DFT results

TiW2NbS8 (No. 156), biaxially strained by +2% in the (0001) plane, cell otherwise fixed | PBE+D3(BJ) | theoretical energy band gap 0.00 eV
HfSiC2 (R3m) | PET-OMAD-S+D3(BJ) (machine-learned potential) (remark: without LO-TO splitting) | highest phonon wavenumber at q = 0 (without LO–TO splitting) 789 1/cm
Ni2W3 (No. 71) | DFT (PBEsol) | enthalpy of formation 0.14 eV atom⁻¹
half-Heusler CaAuBi | r2SCAN meta-GGA (remark: without LO-TO splitting) | highest phonon wavenumber at q = 0 (without LO–TO splitting) 176 1/cm
Sc3GaAl2N6 (Cm) | GW (G0W0@PBEsol) | theoretical energy band gap 3.90 eV
InB5N6 (No. 38) | revPBE (remark: doubtful) | directional harmonic mean hole mass ⟨1/m_h*⟩⁻¹ 1.014 m₀
Na2PdC2 (P-3m1), +2% biaxial strain in the (0001) plane, other dimensions held | PET-OMat-S (machine-learned potential) | energy relative to the unstrained structure 2.967 meV per atom | ⟨σ_∥⟩ (tension positive) 1.199 GPa
Al4AsSb3 (P-4m2), on the lattice of Ga4AsSb3 | DFT (PBE) | electron effective mass 0.12 m₀
WMoS3Se, sheet | DFT (PBE) | lattice parameter a 3.218 Å | length of lattice vector b 5.571 Å | average distance from each atom to its closest neighbor 2.435 Å | thickness d from the bottommost to the topmost atom 3.294 Å
Ti3SiO8 (No. 6) | r2SCAN meta-GGA | atomic volume 15.2 A^3/atom
TaMo5 (No. 10), +3% [010] uniaxial strain, lateral dimensions fixed | DFT (PBE) | mean density of states in a window of roughly ±0.2 eV centred on E_F 0.505 states/eV per atom
Ni2AlFe (P4/mmm), +3% uniaxial strain along [001], other dimensions held | revPBE | mean density of states in a window of roughly ±0.2 eV centred on E_F 0.763 states/eV per atom | ⟨v_F⟩ 3.225 10⁵ m/s | DOS spin polarization near E_F -51.80 % | highest spin moment of any atom 2.841 μ_B
TaNbAs2 (No. 44) | WC (remark: doubtful: it includes the strain energy of another functional's geometry) | enthalpy of formation -0.67 eV atom⁻¹
AlAgO3 (No. 221) | DFT (PBEsol) | mean density of states in a window of roughly ±0.2 eV centred on E_F 0.231 states/eV per atom
AgNaCl2 (No. 166) | LAK | theoretical E_g^dir 3.501 eV
GaAl3N4 (No. 156), biaxially strained by +1.5% in the (0001) plane | GW (G0W0@PBE) | theoretical E_g^dir 4.700 eV [experimental value: Al0.75Ga0.25N (alloy, wurtzite, P63mc): band gap = 5.25 eV (film, 300 K, deep-UV photoluminescence)]
beta-GaS (P63/mmc), started as P63/mmc | MS2 (remark: doubtful: it includes the strain energy of another functional's geometry) | total energy with respect to the P-6m2 structure -0.72 meV per atom
Sr4Fe6SbO12 (No. 42) | r2SCAN meta-GGA | magnetic moment per atom 0.04 μB/atom
antiperovskite MgCNi3 | DFT (PBEsol) (remark: doubtful: it includes the strain energy of another functional's geometry) | enthalpy of formation -0.15 eV atom⁻¹
Na2PO8Cl (No. 143), +3% [0001] uniaxial strain | DFT (PBEsol) (remark: doubtful) | lattice parameter a 5.768 Å | average transverse strain -2.152 %
Al3P2As (P3m1), -1.2% uniaxial strain along [0001] | GFN1-xTB (tight binding) | atomic volume 21.3 A^3/atom
HfZr4O10 (No. 166), at 3 GPa | DFT (PBE) | relative change in volume ΔV/V_0 -1.216 %
RbOH (Cmcm) | HSE06@PBE | theoretical E_g^dir 4.975 eV
Y3TlZnP4 (P-43m), -0.8% biaxial strain in the (001) plane | HSE06@PBE | theoretical E_g^dir 2.231 eV
Sr2Mn3CuO6 (No. 69) | PBE+U | highest spin moment of any atom 3.360 μ_B
La3TiAl2O9 (No. 65), biaxially strained by -0.8% in the (001) plane | DFT (PBEsol) | atomic volume 11.1 A^3/atom
anatase-type zirconium dioxide, -0.5% [001] uniaxial strain | DFT (PBEsol) | lattice parameter a 4.007 Å | unit cell dimension c 10.61 Å | density ρ 4.804 g/cm³ | average distance from each atom to its closest neighbor 2.068 Å | smallest first-neighbour distance of oxygen 2.068 Å | longest center-to-vertex distance in the O coordination polyhedron 2.142 Å [experimental value: unstrained ZrO2 (monoclinic, P21/c): density = 5.89 g/cm³ (298 K)]
Cd3Se2Te (No. 36), -2.4% [100] uniaxial strain | DFT (PBEsol) | atomic volume 29.8 A^3/atom
Mg2HgZn2Te5 (R3m), R3m order with 12% unlike pairs | DFT (PBE) | E_rel (reference: R3m ordering, 0% unlike pairs) -0.060 meV per atom
L12 Fe3Ga, -0.8% [001] uniaxial strain | DFT (PBE) | density ρ 8.068 g/cm³ | average distance from each atom to its closest neighbor 2.580 Å | smallest first-neighbour distance of gallium 2.580 Å | longest center-to-vertex distance in the Ga coordination polyhedron 2.595 Å | average transverse strain 0.371 %
Sr2HfNbO6 (No. 123) | RPBE | mean density of states in a window of roughly ±0.2 eV centred on E_F 0.280 states/eV per atom
B2NP (No. 187) | DFT-LDA | atomic volume 11.8 A^3/atom